MnBr2, sheet | PBEsol (remark: without LO-TO splitting) | highest Γ-point phonon frequency: 239 cm⁻¹
gray antimony (Sb), [11-20] axis strained by +2%, remaining dimensions unchanged | PET-OMAD-S (machine-learned potential) (remark: without LO-TO splitting) | highest Γ-point phonon frequency: 135 cm⁻¹ [experiment: unstrained Sb (rhombohedral beta-antimony, R-3m): highest zone-centre phonon 150.1 cm⁻¹ (Raman microscopy)]
NbTi2VS8 in P2/m | SevenNet-0 (machine-learned potential) (remark: without LO-TO splitting) | highest Γ-point phonon frequency: 394 cm⁻¹
Co6GeSi in P4/mmm | PET-OMat-S (machine-learned potential) (remark: without LO-TO splitting) | highest Γ-point phonon frequency: 311 cm⁻¹
SbNbS4 in No. 187, (0001) biaxial strain, ε = -1% | PBE+D3(BJ) (remark: without LO-TO splitting) | highest Γ-point phonon frequency: 380 cm⁻¹
LaBiAl2O6 in No. 121 | MACE-MPA-0 (machine-learned potential) (remark: without LO-TO splitting) | highest Γ-point phonon frequency: 711 cm⁻¹
Mg4SiGe in No. 123, [100] axis strained uniaxially by +3% | PET-MAD-S 1.6+D3(BJ) (machine-learned potential) (remark: without LO-TO splitting) | highest Γ-point phonon frequency: 346 cm⁻¹
SiGe in No. 11 | GFN1-xTB (tight binding) (remark: without LO-TO splitting) | highest Γ-point phonon frequency: 429 cm⁻¹ [experiment: Si0.5Ge0.5 (diamond-type random alloy, Fd-3m): highest zone-centre phonon 490 cm⁻¹ (film, 300 K, Raman scattering)]